DFT results

Q: What does r2SCAN+rVV10 give for CaUO3 [Pnma, no. 62]?
A: The formation energy is -3.44 eV atom⁻¹.

Task: estimate the r²SCAN result for CsSc2F7 [P4/mmm].
Answer: net magnetic moment μ 0.00 μB per atom

Task: estimate the GGA-PBE result for TiNb [Cmmm, no. 65].
Answer: compression modulus 138 GPa

Q: What does r2SCAN+U give for CsVF3 [R-3m, no. 166]?
A: The V/N is 17.2 Å^3/atom.

Q: What does r2SCAN, of the electrons alone give for RbBa2Nb3O10 [Amm2, no. 38]?
A: The refractive index is 2.115 and the Δn is 0.218.

Q: What does GGA-PBE give for Ta2Co3Ir [P-3m1, no. 164]?
A: The maximum on-site magnetic moment is 0.82 μ_B, the J_s is 0.00 T, the unsigned degree of spin polarisation at E_F is 0.0 % and the energy of the lowest non-ferromagnetic order relative to the ferromagnetic state is -5 meV per magnetic atom.

Q: What does r²SCAN give for CaLa2ZrO6 [Ibca, no. 73]?
A: The formation energy is -3.58 eV atom⁻¹.

Task: estimate the r2SCAN+rVV10 result for AgInP2Se6 [P-31c].
Answer: V/N 24.5 Å^3/atom
When AgInP2Se6 (P-31c) is measured, the volume is 24.26 Å³/atom (diffraction).

Q: What does r²SCAN give for Y2Pt3Ge3Si2 [C2, no. 5]?
A: The volumetric mass density is 9.60 g/cm³, the formation energy ΔE_cp relative to the most competing phases is 67 meV per atom, the cohesive energy is 5.52 eV atom⁻¹ and the density of states at the Fermi level is 0.25 per eV per atom.

Q: What does r²SCAN give for TiVMo2C4 [P-3m1]?
A: The volumetric mass density is 7.14 g/cm³, the cohesive energy is 6.84 eV atom⁻¹ and the density of states at the Fermi level is 0.24 per eV per atom.

Q: What does r2SCAN+U give for double perovskite La2FeCrO6 [R-3, no. 148]?
A: The volumetric mass density is 6.68 g/cm³ and the formation energy ΔE_cp relative to the most competing phases is 13 meV per atom.

Task: estimate the the learned potential PET-MAD, at its own relaxed structure and not DFT's result for PdRhTe2I2 [C2/m].
Answer: V (MLIP-relaxed) 31.47 Å^3/atom, formation energy E_f from a purely MLIP-based relaxation -0.406 eV atom⁻¹ and MLIP hull distance at the MLIP-optimized geometry 15 meV per atom

Task: estimate the GGA-PBE result for Mg4Bi3 [R3c, no. 161].
Answer: volumetric mass density 6.46 g/cm³, formation energy ΔE_cp relative to the most competing phases 49 meV per atom, cohesive energy 2.11 eV atom⁻¹ and density of states at the Fermi level 0.62 per eV per atom

Task: estimate the HSE06 under pressure (with r2SCAN's cells and pressures) result for HgPdF4 [I4/mcm].
Answer: HSE06 volume deformation potential of the minimum direct band gap -4.22 eV

Q: What does HSEsol give for NaCuSe [P4/nmm, no. 129]?
A: The formation energy is -0.77 eV atom⁻¹.

Task: estimate the r2SCAN0 result for NaLi(BF4)2 [Amm2, no. 38].
Answer: calculated direct band gap 12.37 eV, volumetric mass density 2.60 g/cm³ and formation energy ΔE_cp relative to the most competing phases 24 meV per atom

Q: What does GGA-PBE give for USbTe [P4/nmm, no. 129]?
A: The net magnetic moment μ is 0.87 μB per atom.
In the lab, USbTe (P4/nmm) shows a saturation moment per atom of 0.64 μB (5 K, spontaneous moment from easy-axis magnetisation).

Task: estimate the GGA-PBE result for monoclinic WP2.
Answer: net magnetic moment μ 0.00 μB per atom

Task: estimate the r2SCAN+rVV10 result for HfMoI7 [C2/m, no. 12].
Answer: maximum on-site magnetic moment 2.28 μ_B, J_s 0.00 T and energy of the lowest non-ferromagnetic order relative to the ferromagnetic state -9 meV per magnetic atom

Q: What does DD-r2SCANH give for Li2SiO3 [Cmc21, no. 36]?
A: The calculated band-gap energy is 9.62 eV.

Q: What does r²SCAN give for Sc2Zr13Al5 [I4/mmm, no. 139]?
A: The V/N is 21.0 Å^3/atom.

Task: estimate the r2SCAN+U result for AgVF4 [P21/c, no. 14].
Answer: maximum on-site magnetic moment 1.52 μ_B, J_s 0.29 T and energy of the lowest non-ferromagnetic order relative to the ferromagnetic state 0.0 meV per magnetic atom

Q: What does GGA-PBE give for Ba2NiIrO6 [C2/m, no. 12]?
A: The formation energy is -1.63 eV atom⁻¹.

Q: What does HSE give for Rb2HgF4 [P4/mmm]?
A: The calculated band-gap energy is 3.85 eV.